Computed values

- ZnBe3Se4 (P-43m, No. 215): r2SCAN meta-GGA shear modulus 47 GPa, Young's modulus 117 GPa
- B3AsSe2 (R3m, No. 160): r²SCAN+rVV10 shear modulus 44 GPa, Young's modulus 106 GPa
- CdZn2Ge3As2P4 (I-42d): r2SCAN meta-GGA shear modulus 45 GPa, Young's modulus 113 GPa
- AuSn2 (P-3m1, No. 164): r²SCAN+rVV10 shear modulus 14 GPa, Young's modulus 39 GPa [measured: AuSn2 (Pbca): Young's modulus = 103 GPa (nanoindentation)]
- VF2 (P-3m1, No. 164): r²SCAN+U+rVV10 shear modulus 27 GPa, Young's modulus 68 GPa
- Hf2Al5Si (P-4m2, No. 115): r2SCAN meta-GGA shear modulus 102 GPa, Young's modulus 238 GPa
- Mn3Ni2Rh (P-3m1, No. 164): r2SCAN meta-GGA shear modulus 94 GPa, Young's modulus 239 GPa
- NaLi2In3Se3S3 (P31m, No. 157): r2SCAN meta-GGA shear modulus 23 GPa, Young's modulus 58 GPa
- K2PtS2 (Immm, No. 71): r²SCAN+rVV10 shear modulus 23 GPa, Young's modulus 60 GPa
- TlBiZr2Se6 (R-3): r2SCAN meta-GGA shear modulus 14 GPa, Young's modulus 34 GPa
- Ti2NiAl4Si (Pmmm, No. 47): DFT (PBEsol) shear modulus 83 GPa, Young's modulus 204 GPa
- NaTmZnS3 (R3m, No. 160): r²SCAN+rVV10 shear modulus 33 GPa, Young's modulus 84 GPa